Calculated properties

* YZnNi4 [Cmmm, No. 65]: DFT-PBEsol density of states within about 0.2 eV of the Fermi level 0.663 states/eV per atom
* TaWC2 [P4/mmm, No. 123]: DFT-PBEsol density of states within about 0.2 eV of the Fermi level 0.386 states/eV per atom, mean Fermi velocity 8.641 10⁵ m/s
* Sr2N [R-3m]: PBE+D3(BJ) density of states within about 0.2 eV of the Fermi level 0.342 states/eV per atom, mean Fermi velocity 4.423 10⁵ m/s
* CoNi3GeSi3 [Pm, No. 6], +2% (001) biaxial strain, out-of-plane dimension fixed: DFT-PBE (remark: doubtful: the average over energy may be far from the value at the Fermi level itself, and can even change the other way) density of states within about 0.2 eV of the Fermi level 0.302 states/eV per atom
* TiCo2Al [P4/mmm, No. 123], under biaxial strain of +3% in the (110) plane: DFT-r2SCAN density of states within about 0.2 eV of the Fermi level 0.308 states/eV per atom, mean Fermi velocity 4.561 10⁵ m/s, spin polarisation near the Fermi level 94.25 %, largest spin moment on one atom 0.936 μB [measured: unstrained TiCo2Al (Fm-3m): ordered moment = 0.35 μB (for Co)]
* Al4NPAs2 [P-42m]: WC (remark: doubtful) density of states within about 0.2 eV of the Fermi level 0.032 states/eV per atom
* TaTiRu2Co2 [Imm2, No. 44], under biaxial strain of -3% in the (010) plane: rev-vdW-DF2 density of states within about 0.2 eV of the Fermi level 1.232 states/eV per atom, energy relative to the unstrained cell 32.18 meV/atom, mean in-plane stress, positive in tension -12.90 GPa
* A15 Nb3Os [Pm-3n], +2% uniaxial strain along [001]: DFT-PBE density of states within about 0.2 eV of the Fermi level 0.688 states/eV per atom, energy relative to the unstrained cell 7.320 meV/atom, uniaxial stress, positive in tension 7.026 GPa
* rock salt yttrium antimonide [Fm-3m, No. 225]: WC density of states within about 0.2 eV of the Fermi level 0.146 states/eV per atom, Drude plasma energy (mean over directions) 2.513 eV, resistivity times mean free path, ρλ (mean over directions) 55.86 10⁻¹⁶ Ω m²
* WN [P63mc], -1.2% biaxial strain in the (10-10) plane: DFT-PBE density of states within about 0.2 eV of the Fermi level 0.649 states/eV per atom, mean Fermi velocity 4.034 10⁵ m/s
* ZrReS4 [P-6m2]: r²SCAN+rVV10 density of states within about 0.2 eV of the Fermi level 0.545 states/eV per atom, spin polarisation near the Fermi level 1.99 %, largest spin moment on one atom 0.144 μB
* δ-titanium mononitride: rSCAN density of states within about 0.2 eV of the Fermi level 0.404 states/eV per atom, mean Fermi velocity 7.377 10⁵ m/s
* Ca2Ag3Ga3 [Pm]: vdW-DF2 density of states within about 0.2 eV of the Fermi level 0.487 states/eV per atom
* Nb [Fm-3m]: revPBE density of states within about 0.2 eV of the Fermi level 1.527 states/eV per atom, mean Fermi velocity 4.915 10⁵ m/s
* NiAg3 [I4/mmm, No. 139]: DFT-r2SCAN (remark: doubtful) density of states within about 0.2 eV of the Fermi level 0.444 states/eV per atom
* Au2Cu2InSb [I4mm, No. 107]: DFT-PBE density of states within about 0.2 eV of the Fermi level 0.302 states/eV per atom